Calculated properties

With LAK, we obtain for the Rh-Sn compound RhSn2 in I4/mcm, tetragonal an a of 6.558 Å and a unit-cell edge length c of 5.819 Å. In the lab, RhSn2 (I4/mcm) shows a = 6.4, c = 5.64 Å (C16, above 500 C form).

Calculations on In4Se3 (indium selenide) in Pnnm, orthorhombic with PBE+D3 yield an a of 12.328 Å, a b lattice parameter of 15.145 Å and a unit-cell edge length c of 4.129 Å. In experiments on it, a = 12.308 Å (single crystal, single-crystal X-ray diffraction, on the paper's own axes).

Calculations on Pt5Se4 in P21/c with revPBE+D3 yield an a of 6.588 Å, a b lattice parameter of 4.589 Å, a unit-cell edge length c of 11.074 Å and a lattice parameter β of 101.42 deg. When Pt5Se4 (P21/c) is measured, a = 6.584, b = 4.602, c = 11.1 Å (single crystal, X-ray diffraction, on the paper's own axes).

Calculations on OsO4 in C2/c with RPBE yield an a of 10.709 Å, a b lattice parameter of 5.429 Å, a unit-cell edge length c of 10.139 Å and a lattice parameter β of 115.75 deg.

With PBE+D3, we obtain for Sr5Nb4O15 (strontium niobium oxide) in P-3c1, trigonal an a of 5.673 Å and a unit-cell edge length c of 22.942 Å. When it is measured, a = 5.655 Å (powder X-ray diffraction).

With r²SCAN+D4, we obtain for La3CuO2S3 in Pnma an a of 14.029 Å, a b lattice parameter of 3.926 Å and a unit-cell edge length c of 12.501 Å. In the lab, it shows a = 14.032, b = 3.934, c = 12.521 Å (diffraction, on the paper's own axes).

Calculations on Ca2CuO3 (calcium copper oxide) in Immm, orthorhombic with HSE06+D3 yield an a of 3.189 Å, a b lattice parameter of 3.735 Å and a unit-cell edge length c of 12.093 Å. In experiments on Ca2CuO3 (Immm), a = 3.259, b = 3.779, c = 12.239 Å (diffraction, on the paper's own axes).

With r²SCAN+D3, we obtain for Cs2Hg6S7 in P42nm an a of 14.036 Å and a unit-cell edge length c of 4.177 Å. Measurements on it find a = 13.958, c = 4.159 Å (tetragonal).

Calculations on chromite (FeCr2O4) with optB88-vdW yield an a of 8.355 Å. In the lab, it shows a = 8.379 Å (chromite).

With vdW-DF2, we obtain for As2O5 in P212121 an a of 4.815 Å, a b lattice parameter of 8.742 Å and a unit-cell edge length c of 8.990 Å. In experiments on it, a = 4.626, b = 8.449, c = 8.646 Å (diffraction, on the paper's own axes).

Calculations on pyrite-type SiAs2 in Pa-3 with BLYP yield an a of 6.280 Å. When it is measured, a = 6.023 Å (diffraction).

With optB86b-vdW, we obtain for gray As in R-3m, rhombohedral an a of 3.799 Å and a unit-cell edge length c of 10.489 Å. As measured, As (R-3m) has a = 3.76, c = 10.548 Å (trigonal).

Calculations on pseudo-hollandite TlCr5Se8 with LAK yield an a of 19.282 Å, a b lattice parameter of 3.731 Å, a unit-cell edge length c of 9.267 Å and a lattice parameter β of 105.42 deg. As measured, it has a = 18.699, b = 3.594, c = 8.942 Å (diffraction, on the paper's own axes).

Calculations on CeRh3 in Pm-3m with r²SCAN+D3 yield an a of 4.011 Å. In experiments on it, a = 4.023 Å (diffraction).

With HSE06 hybrid DFT, we obtain for cadmoselite (CdSe) an a of 4.349 Å and a unit-cell edge length c of 7.085 Å. Measurements on CdSe (P63mc) find a = 4.298 Å (hexagonal, point group 6mm, single crystal).

With RPBE, we obtain for NbBr5 (niobium bromide) in P-1, triclinic (remark: it relaxed far from the starting structure) an a of 7.996 Å, a b lattice parameter of 9.012 Å, a unit-cell edge length c of 11.107 Å, an angle between the b and c axes of 112.64 deg, a lattice parameter β of 83.37 deg and an interaxial angle gamma of 120.69 deg.

Calculations on Fe2TiO4 (iron titanium oxide) in Imma, orthorhombic with r2SCAN meta-GGA yield an a of 5.848 Å, a b lattice parameter of 5.926 Å and a unit-cell edge length c of 8.731 Å.

Calculations on K3B6O10Cl in R3m with BEEF-vdW yield an a of 10.204 Å and a unit-cell edge length c of 9.041 Å. In the lab, it shows a = 10.075, c = 8.864 Å (296 K, diffraction).

With vdW-DF-cx, we obtain for Heusler Ni2TiIn an a of 6.049 Å. As measured, it has a = 6.098 Å (X-ray diffraction).

Calculations on chalcopyrite MgSiP2 with BEEF-vdW yield an a of 5.736 Å and a unit-cell edge length c of 10.296 Å. In the lab, it shows a = 5.72, c = 10.12 Å (chalcopyrite, 298 K).

Calculations on kagome metal CsTi3Bi5 with r²SCAN+rVV10 yield an a of 5.782 Å and a unit-cell edge length c of 9.396 Å.

Calculations on EuIrGe3 in I4mm with r2SCAN meta-GGA yield an a of 4.426 Å and a unit-cell edge length c of 10.055 Å. Measurements on EuIrGe3 (I4mm) find a = 4.43, c = 10.041 Å (tetragonal BaNiSn3-type, powder XRD).

With B3LYP, we obtain for beta-pyrochlore CsOs2O6 an a of 10.238 Å. Measurements on it find a = 10.149 Å (β-pyrochlore).

Calculations on CsDyCdSe3 (cesium dysprosium cadmium selenide) in Cmcm, orthorhombic with vdW-DF3-opt2 yield an a of 4.234 Å, a b lattice parameter of 15.769 Å and a unit-cell edge length c of 11.020 Å. Measurements on CsDyCdSe3 (Cmcm) find a = 4.242, b = 15.827, c = 11.083 Å (153 K, diffraction, on the paper's own axes).